Simulation summary

We ran PBE+D3(BJ) on ordered SnS1.5Se0.5 (space group No. 156) (-3.6% (0001) biaxial strain) and found that its strain-induced change in total energy is 29.67 meV atom⁻¹ and its mean in-plane stress σ∥ (positive = tensile) is -5.947 GPa.
When SnS2 (stannic sulfide) (space group No. 122) is calculated with PBE0@PBE, the calculated lowest direct bandgap is 3.261 eV. Measurements on SnS2 (CdI2 type (C6), P-3m1) find a smallest direct gap of 2.88 eV (direct transition, optical absorption).
When SnIn2Au3 (space group No. 12) is calculated with PBEsol, the unit-cell parameter a is 8.253 angstrom, the lattice parameter b is 5.329 angstrom, the c lattice constant is 6.139 angstrom, the D_calc is 12.48 g/cc, the mean nearest-neighbour (NN) spacing is 2.742 angstrom and the lattice parameter β (conventional cell) is 112.3 degrees.
We ran r2SCAN on InSb3Se6 (space group No. 160) (remark: doubtful: the gap is so narrow that the bands may be inverted) and found that its effective mass of electrons is 0.17 m₀.
When ordered SnS0.5Se1.5 (space group No. 6) ([001] axis strained by +2.4%, remaining dimensions unchanged) is calculated with PET-OMAD-S+D3(BJ) (machine-learned potential), the strain-induced change in total energy is 4.478 meV atom⁻¹ and the longitudinal stress in uniaxial tension (+) or compression (−) is 2.544 GPa.
We ran r2SCAN on TaVN2 (space group Amm2) and found that its unit-cell parameter a is 2.864 angstrom, its lattice parameter b is 5.532 angstrom, its c lattice constant is 9.875 angstrom, its D_calc is 11.04 g/cc, its mean nearest-neighbour (NN) spacing is 2.112 angstrom and its smallest first-neighbour distance of nitrogen is 2.096 angstrom.
When Ti2ZrBa3O9 (space group No. 99) is calculated with SCAN, the cell volume per atom is 13.5 Å^3/atom.
When GaIn3PSb3 (space group No. 25) (using the In3GaAsSb3 cell parameters) is calculated with PBEsol, the shear modulus (VRH average) is 24.20 GPa and the isotropic Young's modulus in the Voigt–Reuss–Hill (VRH) scheme is 61.20 GPa.
We ran SevenNet-0+D3(BJ) (machine-learned potential) on AlGaIn2S6 (space group No. 187) and found that its cell volume per atom is 20.9 Å^3/atom.
We ran HSE06@PBE on AlGaIn2O6 (space group No. 187) (ε_[0001] = -1.6%, uniaxial) and found that its calculated VBM–CBM gap is 3.20 eV.
We ran r2SCAN on Zr2SrBaO6 (space group No. 38) (remark: without LO-TO splitting) and found that its top zone-centre optical mode is 759 cm⁻¹.
When NbWSb2 (space group No. 187) is calculated with MACE-MPA-0 (machine-learned potential) (remark: doubtful: it relaxed to a cell whose proportions differ from the given one's by over 8%), the cell volume per atom is 20.1 Å^3/atom.
We ran rSCAN on CuPt (space group P4/mmm) (remark: doubtful: it includes the strain energy of another functional's geometry) and found that its ΔE relative to the CuPt-type structure is 27.19 meV atom⁻¹.
We ran SCAN on VMoN2 (space group No. 25) and found that its calculated VBM–CBM gap is 0.00 eV.
We ran PET-OMat-S (machine-learned potential) on NiPtMo (space group No. 44) and found that its frequency of the lowest Γ-point optical mode (negative values denote imaginary frequencies) is 130.0 cm⁻¹.
When ordered AlP0.25Sb0.75 (space group No. 8) is calculated with PBEsol, the cell volume per atom is 26.9 Å^3/atom.
When ordered NbAs0.25P0.75 (space group No. 5) (+2.25% (010) biaxial strain) is calculated with PBEsol (remark: doubtful), the near-Fermi-level density of states (DOS, window half-width ≈ 0.2 eV) is 0.129 states/eV per atom.
When Mg6Zn2PN (space group P4/mmm) is calculated with PBE, the bulk modulus B is 51 GPa.
When Ni2FeMn (space group No. 47) (+1.6% (001) biaxial strain) is calculated with SevenNet-0 (machine-learned potential) (remark: not the ground state), the cell volume per atom is 11.6 Å^3/atom.
We ran PBE+U on NbMnAgO4 (space group No. 91) and found that its formation enthalpy is -2.13 eV/atom.
We ran PBE on B1 indium mononitride (remark: without LO-TO splitting) and found that its top zone-centre optical mode is 251 cm⁻¹. When InN (F-43m) is measured, the highest zone-centre phonon is 457 cm⁻¹ (film, Raman scattering).
We ran HSE06 on marcasite-type osmium diphosphide (space group No. 58) and found that its calculated VBM–CBM gap is 1.51 eV. Measurements on OsP2 (Pnnm) find an optical gap of 1.2 eV (ceramic, 298 K, diffuse reflectance).
We ran PBEsol on ordered Mg0.5Zn0.5Te (space group No. 160) (under an applied pressure of 1 GPa) and found that its cell volume per atom is 29.9 Å^3/atom.
When Fe (elemental iron) (space group No. 225) is calculated with MACE-MPA-0 (machine-learned potential), the shear modulus (VRH average) is 75.69 GPa, the isotropic Young's modulus in the Voigt–Reuss–Hill (VRH) scheme is 162.8 GPa, the second-order elastic constant C11 is 114.3 GPa, the second-order elastic constant C12 is 38.62 GPa, the second-order elastic constant C44 is 120.1 GPa and the ν_VRH is 0.075. In experiments on Fe (Im-3m), the Young's modulus is 197 GPa (298 K). In experiments on Fe (bcc, Im-3m), the shear modulus is 81.6 GPa. In experiments on Fe (α), the Poisson's ratio is 0.29 (298 K, isotropic solid).
When YLaAl2O6 (space group P-3m1) (on the lattice of YLuAl2O6) is calculated with PBE, the hole effective mass (harmonic mean over directions) is 1.732 m₀, the shear modulus (VRH average) is 70.02 GPa, the isotropic Young's modulus in the Voigt–Reuss–Hill (VRH) scheme is 190.0 GPa, the second-order elastic constant C11 is 270.1 GPa and the second-order elastic constant C12 is 182.2 GPa.
When ordered W0.5Mo0.5O3 (space group No. 11) (+1.5% (001) biaxial strain) is calculated with rev-vdW-DF2, the effective mass of electrons is 0.65 m₀.
We ran revPBE on PdTiSi (space group No. 22) and found that its formation enthalpy is -0.42 eV/atom.
When Sn2AuSb2 (space group No. 164) (under an applied pressure of 2 GPa) is calculated with PBE, the unit-cell parameter a is 3.342 angstrom, the D_calc is 8.992 g/cc, the mean nearest-neighbour (NN) spacing is 3.141 angstrom and the average Sn-site bond length (first coordination sphere) is 3.248 angstrom.
When Cs2IBr (space group Fm-3m) (+1.6% biaxial strain in the (001) plane, other dimensions held) is calculated with PBEsol, the strain-induced change in total energy is 2.086 meV atom⁻¹ and the mean in-plane stress σ∥ (positive = tensile) is 0.507 GPa.
We ran GW (G₀W₀@PBE) on h-magnesium monoxide (ε_[0001] = +0.75%, uniaxial) and found that its calculated lowest direct bandgap is 5.410 eV. In experiments on unstrained MgO (rocksalt, Fm-3m), the band gap is 7.67 eV (direct).
We ran SevenNet-0 (machine-learned potential) on ordered ZnS0.5Se0.5 (space group No. 156) (ε_[11-20] = +2%, uniaxial) and found that its strain-induced change in total energy is 1.855 meV atom⁻¹ and its longitudinal stress in uniaxial tension (+) or compression (−) is 1.350 GPa.
We ran PET-OMat-S+D3(BJ) (machine-learned potential) on ordered SnS1.25Se0.75 (space group No. 156) and found that its bulk modulus B is 33 GPa.